{"formula": "Mg4SeTe3", "sg": "P-4m2, #115", "xc": "DFT (r2SCAN)", "calculated maximum gap around the Fermi energy [eV]": 2.819, "calculated HOMO-LUMO energy gap ΔEHL [eV]": 2.819}
{"formula": "SiO2", "sg": "Ima2, #46", "case": "neutral O-site vacancy (site 3 of 3), 48 atoms/cell", "xc": "DFT (PBE)", "calculated maximum gap around the Fermi energy [eV]": 5.906, "calculated HOMO-LUMO energy gap ΔEHL [eV]": 5.906, "experiment": "undoped SiO2 (phase not stated): band gap 9.0 eV (indirect)"}
{"formula": "MoWS2Se2", "sg": "Pm, #6", "case": "vanadium substituting for Mo (site 2 of 2), on 1 of 4 sublattice sites", "xc": "DFT-LDA", "remark": "doubtful", "calculated maximum gap around the Fermi energy [eV]": 0.558, "experiment": "MoWS2Se2 (alloy, P63/mmc): optical gap 1.74 eV (nanostructure, UV-Vis absorbance)"}
{"formula": "Ga9In3Te2SeS9", "sg": "P31m, #157", "xc": "vdW-DF-cx", "calculated maximum gap around the Fermi energy [eV]": 0.891, "calculated HOMO-LUMO energy gap ΔEHL [eV]": 0.891}
{"formula": "Pb2SSe", "sg": "R-3m, #166", "case": "I substituting for Se, on 1 of 7 sublattice sites", "xc": "DFT (PBEsol)", "calculated maximum gap around the Fermi energy [eV]": 0.412, "calculated HOMO-LUMO energy gap ΔEHL [eV]": 0.000, "experiment": "undoped PbS0.5Se0.5 (alloy, Fm-3m): band gap 0.33 eV (300 K)"}
{"formula": "ZnLiP", "sg": "F-43m, #216", "xc": "PBE+D3", "calculated maximum gap around the Fermi energy [eV]": 1.305, "calculated HOMO-LUMO energy gap ΔEHL [eV]": 1.305, "experiment": "band gap 2.04 eV (optical measurement at room temperature)"}
{"formula": "MgZn3O4", "sg": "P3m1", "case": "Y substituting for Mg, 1 in 4", "xc": "DFT (r2SCAN)", "calculated maximum gap around the Fermi energy [eV]": 1.478, "calculated HOMO-LUMO energy gap ΔEHL [eV]": 0.000, "experiment": "MgZn3O4 (alloy, P63mc): band gap 3.83 eV (film, optical absorption)"}
{"formula": "AlInSb2", "sg": "P3m1, #156", "case": "neutral antisite Al on the In sublattice, 36 atoms/cell", "xc": "DFT (r2SCAN)", "calculated maximum gap around the Fermi energy [eV]": 0.892, "calculated HOMO-LUMO energy gap ΔEHL [eV]": 0.892}
{"formula": "Ge3Si3N8", "sg": "Imm2, #44", "case": "neutral N-site vacancy (site 2 of 4), 28 atoms/cell", "xc": "revPBE", "calculated maximum gap around the Fermi energy [eV]": 1.240, "calculated HOMO-LUMO energy gap ΔEHL [eV]": 0.000}
{"formula": "CaSeO4", "sg": "I41/a", "case": "neutral Se vacancy, 24-atom cell", "xc": "PBE+D4", "calculated maximum gap around the Fermi energy [eV]": 1.321, "calculated HOMO-LUMO energy gap ΔEHL [eV]": 0.259}
{"formula": "Pt4SeS7", "case": "neutral antisite Se on the S sublattice (site 3 of 3) in a sheet, 36 atoms/cell", "xc": "DFT (PBE)", "calculated maximum gap around the Fermi energy [eV]": 1.624, "calculated HOMO-LUMO energy gap ΔEHL [eV]": 1.624}
{"formula": "Tl3Al3Se5Te", "sg": "Cm", "xc": "HSEsol", "calculated maximum gap around the Fermi energy [eV]": 1.151, "calculated HOMO-LUMO energy gap ΔEHL [eV]": 1.151}
{"formula": "W2ZnMgO8", "sg": "P2, #3", "xc": "PBEsol0", "calculated maximum gap around the Fermi energy [eV]": 5.256, "calculated HOMO-LUMO energy gap ΔEHL [eV]": 5.256}
{"formula": "Zn3S2Se", "sg": "P3m1, #156", "case": "neutral Se-site vacancy (site 1 of 2), 36 atoms/cell", "xc": "DFT (PBEsol)", "calculated maximum gap around the Fermi energy [eV]": 1.409, "calculated HOMO-LUMO energy gap ΔEHL [eV]": 1.409}
{"formula": "BeS2", "sg": "Cccm", "case": "under +4.5% of biaxial strain in the (001) plane", "xc": "r2SCAN+D3(BJ)", "calculated maximum gap around the Fermi energy [eV]": 1.290, "calculated HOMO-LUMO energy gap ΔEHL [eV]": 1.290}
{"formula": "Mg2Zr3O8", "sg": "P63mc", "xc": "PBE0@PBE", "calculated maximum gap around the Fermi energy [eV]": 6.712, "calculated HOMO-LUMO energy gap ΔEHL [eV]": 6.712}